According to DFT (r2SCAN), a Sc_Ta center in D022 TaAl3 (1 in 9) has a unit-cell parameter a of 3.845 Å, a length of lattice vector c of 8.559 Å, a ⟨d⟩ from the doped site to its 12 NNs of 2.844 Å and a change in cell volume per atom of 1.108 %.
According to DFT (r2SCAN), a neutral Pt-on-Y antisite in SrYPt2P2 (space group P-3m1) (24-atom cell, from the pure elements) has an E_form of 4.96 eV.
According to DFT-PBEsol, a (110)-oriented film of MgPd2Cu (about 11 Å thick, with Au for the outermost Cu) has a mean distance to the closest neighbouring atom of 2.594 Å, a distance between the outermost atomic planes of 9.106 Å and a shortest interatomic distance between a substituted site and the remainder of the film of 2.684 Å.
According to rVV10, a 2D slab of orthorhombic InSb3S6 (space group Cmc21, orthorhombic) (1 layer) has an electron band mass of 0.34 m₀.
According to DFT (r2SCAN), hexagonal PrCd2 (space group P6/mmm, hexagonal) (remark: doubtful: it relaxed to a cell whose proportions differ from the given one's by over 8%) has an atomic volume of 25.8 Å³/atom. When PrCd2 (P-3m1) is measured, the volume is 25.29 Å³/atom (diffraction).
At the DFT-PBEsol level, a 2D slab of YSiTe3 shows a CBM depth below vacuum of 4.75 eV.
According to PBEsol+DMFT, a neutral V_Sc center in cubic ScRhNi4 (space group F-43m, cubic) (24-atom cell) has a maximum PM-phase persistent d-shell moment of 0.300 μ_B and a max. d-shell μ_inst of 1.212 μ_B.
According to EAM (force field), the (001) surface of Fe3Co2Pt4 (space group C2/m) (15.0 Å film) has a specific surface energy of 2.67 J m⁻².
According to DFT (LDA), a (100)-oriented tetragonal CrIr2Rh surface (space group I4/mmm, tetragonal) (3.8 Å film) (remark: doubtful: it includes the strain energy of another functional's geometry) has a specific surface energy of 3.64 J m⁻².
At the DFT (LDA) level, cubic BaPdIn (space group P213, cubic) shows an electronic density of states near the Fermi level (within about 0.4 eV) of 0.657 states/eV per atom.
According to evGW0@PBEsol, rocksalt KBr (space group Fm-3m, cubic) has a threshold energy for strong absorption (10 per micrometer) of 7.530 eV, a reflectivity R(λ = 589 nm) of 4.677 %, an optical constant n at 589 nm of 1.552, an optical constant k at λ = 589 nm of 0.000, an optical constant n at 193 nm of 1.763 and an optical constant k at λ = 193 nm of 0.000. Measurements on it find a refractive index of 1.537 (at 2700 nm).
According to DFT-PBEsol, a neutral B_i center in rhombohedral Sc2GeSe (space group R-3m, rhombohedral) (28-atom cell) has an electronic density of states near the Fermi level (within about 0.4 eV) of 0.302 states/eV per atom.